tetragonal FeCo2(001) surface (space group I4/mmm, No. 139), 10.6 Å thin film by PBEsol -> calculated band gap 0.00 eV
monoclinic HfSn4S10 (space group C2/m, No. 12), atomically thin sheet, 1-layer by HSE06 (remark: doubtful: the k-mesh, or the interpolation on it, may be too coarse) -> calculated band gap 2.04 eV
rhombohedral NaInS2(11-20) surface (space group R-3m, No. 166), 3.8 Å thin film by PBE -> calculated band gap 2.62 eV; vs experimental value: bulk NaInS2 (R-3m): band gap 2.3 eV
Sc3In2N5 (space group C2/m), (100) surface, 9.3 Å film by LDA -> calculated band gap 0.26 eV
tetragonal CaMoO4(001) surface (space group I41/a, No. 88), 13.8 Å thin film by LDA -> calculated band gap 3.30 eV; vs experimental value: bulk CaMoO4 (tetragonal scheelite, I41/a): band gap 4.5 eV (single crystal, optical absorption)
orthorhombic HfNbGe4 (space group F222, No. 22) by PBE -> calculated band gap 0.00 eV
orthorhombic TiTaC(110) surface (space group Imma, No. 74), 4.3 Å thin film by PBEsol -> calculated band gap 0.00 eV
Li2CuMoWO8 (space group P1) by PBE0 -> calculated band gap 4.09 eV